DFT results

Task: estimate the DFT-r2SCAN result for La12Ni6Zn (No. 204).
Answer: relative width of the superconducting gap distribution on the Fermi surface in r2SCAN, with any spin-orbit coupling correction 31 %, defect-free London length λL calculated with r2SCAN, including the spin-orbit correction if any 128 nm, clean-limit coherence length (r2SCAN, with any SOC correction) 32 nm, λ⟨ω²⟩ (r2SCAN, with any SOC correction) 62 meV² and electron-phonon-coupling-weighted log-average phonon energy 5.7 meV

Task: estimate the DFT-r2SCAN result for La3S4 (No. 139).
Answer: r2SCAN electron-phonon resistivity at 300 K in the lowest-resistivity direction, including any SOC correction 31.83 uOhm cm

Task: estimate the DFT-r2SCAN result for MnIrCl6 (C2).
Answer: heat of formation -1.03 eV/atom

Task: estimate the DFT-r2SCAN result for MgAgIn2 (No. 123).
Answer: ρ 7.03 g/cm^3, energy relative to competing phases 49 meV per atom, cohesion energy 2.42 eV/atom and density of states at the Fermi level 0.34 per eV per atom

Task: estimate the DFT-r2SCAN result for scheelite-type KTcO4 (No. 88).
Answer: lattice contribution to the thermal conductivity at 300 K, maximized over direction (Boltzmann equation, r2SCAN functional) 0.91 W/m·K

Task: estimate the r2SCAN+U result for glaserite-type Na3Fe(PO4)2.
Answer: net magnetic moment μ 0.00 μ_B/atom
In the lab, it shows a saturation moment per atom of 0.375 μB (powder, in a saturating field, 1.4 K, pulsed-field magnetisation to 50 T).

Task: estimate the DFT-r2SCAN result for Zn2In2O5 (No. 160).
Answer: bulk modulus B0 154 GPa

Task: estimate the DFT-HSE06 result for Ca6GeO8 (Fm-3m) (remark: with a line 84% as strong at 307 cm⁻¹).
Answer: strongest IR-active phonon frequency from the HSE06 hybrid functional 274 1/cm

Task: estimate the AMSET without the carriers' screening of phonons (r2SCAN's bands fitted to HSE06's, with spin-orbit coupling) result for Cu2GaAlSeS3 (P1).
Answer: AMSET hole drift mobility at T = 600 K 16 cm² V⁻¹ s⁻¹, AMSET-calculated p-type power factor maximized over carrier concentration at 600 K 17.1 μW/(cm K²), p-type Seebeck coefficient S (10¹⁹ cm⁻³, 600 K, AMSET) 448 μV/K, figure of merit zT at 600 K and optimal hole doping, using an assumed value of κl 0.58, hole mobility μh at 600 K along the second-highest-mobility axis (AMSET) 14 cm² V⁻¹ s⁻¹ and polar optical phonon scattering rate of holes in the pure crystal at 600 K 103.6 per ps

Q: What does DFT-HSE06 give for ordered In0.75Ga0.25P (No. 215)?
A: The valence-band DOS effective mass md* from HSE06 is 0.98 m_0, the hole Fermi surface complexity factor (HSE06) is 2.2, the minimum effective mass of holes over all directions at the HSE06 level is 0.58 m_0, the largest eigenvalue of the HSE06 hole effective mass tensor is 0.58 m_0, the smallest HSE06 direct gap between the top two valence bands near the band edge is 0.00 eV and the assured hole complexity factor calculated with the HSE06 hybrid functional is 2.2.

Q: What does a learned potential, harmonic, on a structure that the potential relaxed and DFT didn't give for ZnTi3N2 (No. 194) (element: Zn, at: M)?
A: The wavenumber of the lowest-lying q = 0 optical phonon computed with an ML potential (negative for an unstable mode) is 68 1/cm, the highest Γ-point phonon frequency without LO-TO splitting (machine-learning potential) is 602 1/cm, the lowest vibrational wavenumber among modes that double the unit cell (machine-learned force field, negative when imaginary) is 40 1/cm, the wavenumber of the largest imaginary mode from a machine-learned force field (written as negative, 0 if absent) is 0 1/cm, the upper limit of the phonon spectrum predicted by an ML potential is 621 1/cm and the average vibrational frequency calculated with a machine-learned force field is 344 1/cm.

Task: estimate the DFT-r2SCAN result for Cu2Ga2Te3S (No. 42).
Answer: computed EP at the smallest direct gap 1.09 eV